DFT results

Ta16H (P-4m2), no spin; r2SCAN; heat of formation: -0.03 eV/atom
Y3Mg2Ru (Cmmm, orthorhombic); r2SCAN; heat of formation: -0.22 eV/atom
ScSiO3 (P-31m, trigonal); r2SCAN; heat of formation: -3.16 eV/atom
Li2PbGeS4 (I-42m, tetragonal); r2SCAN; heat of formation: -0.95 eV/atom
Sr3Ga3N5 (C2/c, monoclinic); r2SCAN; heat of formation: -0.74 eV/atom
SrNi4As2 (R-3m, rhombohedral); r2SCAN+rVV10; heat of formation: -0.51 eV/atom
Ni3TeO6 (R3); r2SCAN+U; heat of formation: -1.26 eV/atom [observed: formation enthalpy -1265 kJ/mol, or -1.311 eV/atom (powder, 298 K, transpiration vapour pressure)]
AsS2 (C2/m, monoclinic); r2SCAN; heat of formation: -0.07 eV/atom
Ca3FeAlSi3O12 (Ia-3, cubic); r2SCAN+U; heat of formation: -3.18 eV/atom
Zr3PtN (Cmcm); r2SCAN; heat of formation: -1.36 eV/atom
Ti3Si (P42/n, tetragonal); r2SCAN; heat of formation: -0.53 eV/atom
Cr11Si24Te (F222); r2SCANh; heat of formation: 0.12 eV/atom